Formula  Space group  System  experimental value  Theory  Remark  Result
Ru3GaAl2(0 1 0) surface  Cmmm, orthorhombic  19.0-Å-thick slab  -  r2SCAN+SOC  -  calculated energy band gap 0.00 eV
GaAl3As4  P3m1  neutral Al-on-As antisite (site 4 of 4), 32-atom cell  -  PBEsol  doubtful  net magnetic moment of the simulation cell (spin only) 0.098 μB
NaSrTa2O6  Cmmm, orthorhombic  neutral O vacancy (V(O)) (site 1 of 3), 30-atom supercell  -  PBEsol  -  DOS near E_F (about ±0.4 eV) 0.202 states/eV per atom
Mg2FeCo3  R-3m, rhombohedral  neutral Fe vacancy (V(Fe)), 24-atom supercell  -  PBEsol  -  DOS near E_F (about ±0.4 eV) 1.080 states/eV per atom; spin polarization near the Fermi level -44.60 %; net magnetic moment of the simulation cell (spin only) 21.91 μB; maximum site-projected spin moment 2.307 μB
Al5P2Sb3  Imm2  neutral Sb vacancy (site 2 of 2), 30-atom cell  -  rev-vdW-DF2  doubtful: the moment doesn't fit the electron count, so bands are partly filled on this k-mesh  net magnetic moment of the simulation cell (spin only) 0.554 μB; maximum site-projected spin moment 0.040 μB
RbMg4Sb3  R-3m, rhombohedral  neutral Sb vacancy (V(Sb)) (8-fold site), 32-atom supercell  -  r2SCAN+D3(BJ)-ATM  doubtful  net magnetic moment of the simulation cell (spin only) 1 μB
C15 TiCo2  -  K at the Ti position, 1 out of 8  -  HSE06  -  substitution energy 5.19 eV
Al4Se3S3  Cm  -  -  LDA  -  formation energy -1.04 eV atom⁻¹
YScIrNi  F-43m  (110) surface, 6.9 Å film  -  r²SCAN  doubtful  DOS near E_F (about ±0.2 eV) 0.746 states/eV per atom
AuAg3  C2/m, monoclinic  -  -  r²SCAN  -  atomic volume 17.3 Å^3/atom
Ru2CuAl3  Cmmm  (010) surface, 12.5 Å film  -  vdW-DF-cx  doubtful: it includes the strain energy of another functional's geometry  surface energy per unit area 2.43 J m-2
Zr2TiNb2N5  I4mm, tetragonal  -  -  r²SCAN  -  unit-cell edge length a 3.146 Å; unit-cell parameter c 22.38 Å
Hf2Pt9Zn  P4/mmm, tetragonal  Cu-for-Pt substitution (Cu(Pt)) (site 2 of 4), substitution level 1/18  -  r2SCAN+SOC  doubtful: it includes the strain energy of another functional's geometry  substitution energy 0.69 eV
Ba3Ga4Si2  C2/m, monoclinic  -  -  HSE06  -  DOS near E_F (about ±0.4 eV) 0.351 states/eV per atom
CdZnTe2  P-4m2  neutral O interstitial, 32-atom cell  -  r²SCAN  -  largest displacement of a host atom 0.503 Å
UMn4P2  P42/mnm  (001) surface, 8.9 Å film  -  PBEsol  doubtful  DOS near E_F (about ±0.2 eV) 1.738 states/eV per atom
Hf2Fe3Sn(10-10) surface  P6_3/mmc, hexagonal  8.8-Å-thick slab  -  MS-B86bl  -  DOS near E_F (about ±0.2 eV) 0.700 states/eV per atom; spin polarization near the Fermi level -16.05 %; maximum site-projected spin moment 2.595 μB
Cu2MoSe4  I-42m, tetragonal  free-standing 2D crystal, 3 layers thick  -  optB86b-vdW  -  ionization potential (IP) 5.37 eV
In4N3P  Pm, monoclinic  -  -  HSE12s  -  calculated E_gap (HOMO-LUMO) 0.036 eV
Hf6CuTe2  -  thin film exposing the (10-10) face, ~13 Å thick, indexed on the ordered crystal's axes, outermost Hf replaced by Zr  -  HISS  doubtful: this k-mesh is coarse for a metal  work function φ 3.38 eV
monoclinic wolframite ScNbO4  -  Sn-for-Nb substitution (Sn(Nb)), substitution level 1/8  undoped ScNbO4 (monoclinic wolframite-type, P2/c): band gap = 4.8 eV (powder, UV-vis diffuse reflectance)  HISS  -  calculated maximum bandgap in the neighbourhood of the Fermi energy 4.768 eV; calculated E_gap (HOMO-LUMO) 0.242 eV; net magnetic moment of the simulation cell (spin only) 1 μB; maximum site-projected spin moment 0.404 μB
FeSb2(0 0 1) surface  Pnnm, orthorhombic  6.2-Å-thick slab  -  LDA  doubtful  surface energy per unit area 1.36 J m-2
Zr8ZnO9  P1, triclinic  near pair  -  r²SCAN  -  closest separation of the Zn atom pair 2.430 Å
Au3Bi5Sb  P31m, trigonal  -  -  PET-OMat-S (machine-learned potential)  -  elastic stiffness coefficient c44 14.48 GPa; Poisson's ratio (Voigt–Reuss–Hill average) 0.404; longitudinal sound speed in the polycrystalline material 2.510 km/s; speed of sound (shear waves, polycrystal) 1.008 km/s; elastic-constant Debye temperature T_D 113.0 K